Cd2SeTe (space group No. 122) / hybrid DFT (HSE06) / cell volume per atom: 32.0 Å³/atom
In2ZrN2 (space group R-3m) / HSE06+D3(BJ) / cell volume per atom: 16.2 Å³/atom
W2IrPt intermetallic (space group No. 139) / vdW-DF-cx / cell volume per atom: 14.9 Å³/atom
Pd (space group No. 225) / EAM (force field) / cell volume per atom: 14.7 Å³/atom [measured: volume = 14.75 Å³/atom (diffraction)]